According to r2SCAN, Bi₂Si₃O₉ in No. 176 (ε_[11̄00] = +2.4%, uniaxial) has an average volume per atom of 14.0 Å³ per atom.
According to MACE-MPA-0 (machine-learned potential), ordered Al₀.₅Ga₁.₅NAs in No. 160 has an average volume per atom of 17.0 Å³ per atom.
According to SG4, Ga₄Ti₃ in No. 71 has an average volume per atom of 15.5 Å³ per atom.
At the r2SCAN level, C4H7BrINTe2 in Cc (-1% uniaxial strain along [001]) shows an average volume per atom of 16.7 Å³ per atom.
According to r²SCAN+rVV10, Cr₄BC in No. 127 has an average volume per atom of 9.0 Å³ per atom.
At the PBEsol level, Ca₃PBrCl₂ in No. 123 shows an average volume per atom of 26.3 Å³ per atom.
At the r²SCAN+rVV10 level, ScB₃N₄ in No. 8 shows an average volume per atom of 9.0 Å³ per atom.
According to r²SCAN+D3(BJ), C₁₆H₂₂Br₆F₂N₂Sn in No. 2 (remark: doubtful: the cell isn't fully relaxed) has an average volume per atom of 12.3 Å³ per atom. Measurements on it find a volume of 12.91 Å³/atom (296 K, diffraction).
At the r²SCAN+D3(BJ) level, SnMgO₂ in No. 107 shows an average volume per atom of 16.7 Å³ per atom.
According to SOGGA, InGa5P2Sb4 in P3m1 (-1.5% biaxial strain in the (0001) plane) has an average volume per atom of 25.6 Å³ per atom.
According to HISS, Mn₄WTa₅ in No. 123 (pressurized to 3 GPa) has an average volume per atom of 14.6 Å³ per atom.
According to BEEF-vdW, Na3VTe4 in R3m (at 1.5 GPa) has an average volume per atom of 29.5 Å³ per atom.